GaBAs2 (space group #115) | PBE+D4 | volume per atom 17.8 Å3/atom
columbium (Nb) | optB86b-vdW | DOS near E_F (about ±0.2 eV) 1.507 states/eV per atom | mean Fermi velocity ⟨v_F⟩ 5.654 10⁵ m/s | directionally averaged bare plasma frequency 9.371 eV | ρ_0λ averaged over transport directions 3.860 10⁻¹⁶ Ω m² [observed: plasma energy 7.21 eV (from infrared Drude fit, optical), product of resistivity and mean free path 3.7 10⁻¹⁶ Ω m² (the empirical constant of Goodman and Kuhn)]